DFT results

* Zn<sub>2</sub>CaAs<sub>2</sub> (space group P-3m1), (0001) face, Zn-terminated, with As beneath, from the bulk band edges: DFT (r2SCAN) ionization potential 4.49 eV
* Cu2NiMn3O8 (space group R-3m), (0001) surface, ending in half a plane of Ni over Cu, from the bulk band edges: hybrid DFT (HSE06) ionization potential 4.19 eV
* SrY2O4 (space group Pnma), (100) surface, ending in half a plane of Sr over O, O, Y2O, O, O, Y2O, O, O, 2 Sr and O, from the bulk band edges: hybrid DFT (HSE06) ionization potential 4.86 eV
* post-perovskite calcium stannate, (001) face, CaO-terminated, with O beneath, from the bulk band edges: hybrid DFT (HSE06) ionization potential 6.23 eV [expt.: CaSnO3 (Pnma): ionisation energy 8.305 eV (film, 12 nm, in situ UPS)]
* CdCu<sub>2</sub>SiTe<sub>2</sub>Se<sub>2</sub> (space group Fmm2), (113) face, Te-terminated, with Si beneath, from the bulk band edges: r2SCAN+rVV10 ionization potential 4.79 eV
* YH3 (space group P63cm), (10-10) surface, ending in H over YH, H and YH3, from the bulk band edges: DFT (r2SCAN) ionization potential 2.89 eV
* CsTmSiS4 (space group P212121), (001) surface, ending in Cs over S, from the bulk band edges: hybrid DFT (HSE06) (remark: 4f levels left out) ionization potential 4.25 eV
* SrCa2V2O8 (space group R-3), (0001) surface, ending in Ca over 3 O, from the bulk band edges: hybrid DFT (HSE06) ionization potential 6.01 eV
* Sn<sub>4</sub>MnTe<sub>5</sub> (space group I4), (100) face, SnTe-terminated, with MnTe beneath, from the bulk band edges: r2SCAN+rVV10 ionization potential 4.27 eV
* CdSc2Se4 (space group Fd-3m), (100) surface, ending in half a plane of Cd over 2 Se, from the bulk band edges: r2SCAN+rVV10 ionization potential 5.88 eV
* TiNaRb<sub>3</sub>O<sub>4</sub> (space group P2<sub>1</sub>/c), (100) face, Rb-terminated, with O beneath, from the bulk band edges: hybrid DFT (HSE06) ionization potential 4.14 eV
* Th2N2Te (space group I4/mmm), (101) surface, ending in Th over N, from the bulk band edges: hybrid DFT (HSE06) ionization potential 3.25 eV
* Mo<sub>4</sub>SrBa<sub>3</sub>O<sub>16</sub> (space group P1), (001) face, Ba-terminated, with O beneath, from the bulk band edges: hybrid DFT (HSE06) ionization potential 6.56 eV
* Li3TaO4 (space group Pmn21), (110) surface, ending in Li over O and Li, from the bulk band edges: hybrid DFT (HSE06) ionization potential 7.56 eV
* rhombohedral chromium(III) sulfide, (0001) face, terminated by a half layer of Cr, with 3 S beneath, from the bulk band edges: hybrid DFT (HSE06) ionization potential 5.20 eV
* W2MoSe6 (space group P3m1), (0001) surface, ending in Se over Mo, Se and Se, from the bulk band edges: r2SCAN+rVV10 ionization potential 5.15 eV
* Sr<sub>6</sub>Se<sub>5</sub>S (space group C2/m), (010) face, Sr<sub>2</sub>Se<sub>2</sub>-terminated, with Sr<sub>2</sub>SeS beneath, from the bulk band edges: r2SCAN+rVV10 ionization potential 4.99 eV
* PtGeSe (space group Pca2<sub>1</sub>), (010) face, Se-terminated, with Pt beneath, from the bulk band edges: hybrid DFT (HSE06) ionization potential 5.91 eV
* C<sub>2</sub>H<sub>4</sub>O<sub>6</sub>P<sub>2</sub>Sn<sub>2</sub> (space group P2<sub>1</sub>/c), (001) face, Sn-terminated, with O, HO, H, P, C, O and Sn beneath, from the bulk band edges: r2SCAN+rVV10 ionization potential 4.80 eV
* elpasolite InNaCs<sub>2</sub>F<sub>6</sub>, (110) face, terminated by 2 F, with Cs<sub>2</sub>NaInF<sub>2</sub> beneath, from the bulk band edges: DFT (r2SCAN) ionization potential 8.75 eV
* half-Heusler BiNiDy, (111) face, Dy-terminated, with Ni beneath, from the bulk band edges: hybrid DFT (HSE06) (remark: 4f levels left out) ionization potential 3.14 eV
* Sr3Te2Se (space group P-3m1), (10-10) surface, ending in Sr (out of SrTe) over Te (out of SrTe) and SrSe, from the bulk band edges: r2SCAN+rVV10 ionization potential 3.00 eV
* Ag3MgF6 (space group P21/c), (010) surface, ending in half a plane of F over half a plane of F, Ag, F, AgMg, F, Ag, 2 F, 2 F and Ag, from the bulk band edges: hybrid DFT (HSE06) ionization potential 7.81 eV
* lanthanum silver oxysulfide (space group P4/nmm), (101) face, La-terminated, with AgO beneath, from the bulk band edges: DFT (r2SCAN) ionization potential 3.62 eV